perovskite barium zirconium trisulfide (#62)
functional: r2SCAN+rVV10
magnetization M: 0.00 μB/atom

SrCa2O6 (#15)
functional: r2SCAN+rVV10
magnetization M: 0.00 μB/atom

C15 Ni2Pu
functional: r²SCAN
magnetization M: 0.00 μB/atom

platinum thallium boride (Pt6Tl4B) (#166)
functional: r²SCAN
crystal density: 15.72 g/cm^3
E_compound − E_competing phases: 30 meV per atom
cohesive energy of the solid: 4.60 eV per atom
DOS at EF: 0.31 per eV per atom

intermetallic Zn4Ga (#164), face: (0 0 1)
functional: r²SCAN
mean surface energy of the equilibrium morphology: 0.46 J/m^2
equilibrium crystal shape (ECS) flatness: 1.34
elongation of the Wulff shape: 1
particle sphericity from the Wulff construction: 0.88
5 nm particle formation energy: 0.105 eV per atom
area fraction of {0001} facets in the Wulff shape: 32 %

calcium aluminum fluoride (Ca2AlF7) (#12)
functional: a calculation of Ce³⁺'s light (PBEsol ΔSCF and a learned potential's force constants)
spectral width of each of the two Ce³⁺ luminescence bands at T = 300 K: 305 meV

ThCr2Si2-type LuIr2Si2 (I4/mmm)
functional: r²SCAN
crystal density: 12.75 g/cm^3
E_compound − E_competing phases: -83 meV per atom
cohesive energy of the solid: 6.69 eV per atom
DOS at EF: 0.33 per eV per atom

Rb3MoO5H (#5)
functional: r²SCAN
formation energy: -2.00 eV per atom

TiC electrode on HfO2/SiO2 (2.1 nm/0.5 nm) with 3 cap-plane Zr, 3 oxygen-plane and 4 contact-plane vacancies, and the second plane containing both 2 N and 1 O
functional: our DFT code (r2SCAN)
gate voltage at threshold: 0.105 V
log₁₀ Jg: -3.18 A/cm²
effective work function: 4.30 eV

Si(001) surface with 1 Ge and 3 H atoms added (configuration 67297d)
functional: r²SCAN
E − E_initial: 0.08 eV

barium rhodium antimonide (BaRh2Sb2) (#139)
functional: r2SCAN+rVV10
average volume per atom: 24.5 Å3/atom

copper iron sulfide (CuFe2S6) (#14)
functional: r2SCAN+rVV10
crystal density: 4.74 g/cm^3
cohesive energy of the solid: 4.00 eV per atom
DOS at EF: 0.333 per eV per atom

magnesium beryllium selenide (MgBeSe2) (#33)
functional: r2SCAN+rVV10
formation energy: -1.16 eV per atom

Zn2AsO5H (#58)
functional: r2SCAN+U, scaled to measurement
r²SCAN+U emission energy Eem of Mn²⁺: 1.63 eV

Ca4O5H2 (0001) surface (#164)
functional: r2SCAN+rVV10
surface energy per unit area: 0.28 J/m^2

Ba–O pair defect (host: Al1Ga17In18N36, thickness: 30 nm)
functional: VASP (PBE+U)
defect level (VBM = 0): 0.6305 eV
energy barrier for electron capture: 0.257 eV

dimer configuration F-Si-CH2-Si(NH)-F with −1% applied strain
functional: VASP (PBE, initial state)
N 1s binding energy shift: 0.13 eV
Si 2p XPS shift of the left-hand atom: 0.71 eV

ScSeBr (#59)
functional: rev-vdW-DF2
average volume per atom: 26.6 Å3/atom

silver lanthanum oxide (AgLa3O5) (#6)
functional: r²SCAN
formation energy: -3.07 eV per atom

titanium molybdenum nitride (TiMoN2) (#194), (10-10) facet
functional: r²SCAN
surface energy per unit area: 1.28 J/m^2

GaN: the GaN(10−10) surface with 1 Mg and 1 O added, structure db3e25
functional: r²SCAN
E − E_initial: -1.39 eV

intermetallic Pr2MgNi2 (#127)
functional: r²SCAN
formation energy: -0.23 eV per atom

ThSiSe (#139)
functional: r2SCAN+rVV10
crystal density: 8.01 g/cm^3
cohesive energy of the solid: 6.02 eV per atom
DOS at EF: 0.14 per eV per atom
experiment: ThSiSe (tetragonal, P4/nmm): density 7.99 g/cm³ (X-ray density)

intermetallic LiSrBi (#62)
functional: r2SCAN+rVV10
average volume per atom: 28.6 Å3/atom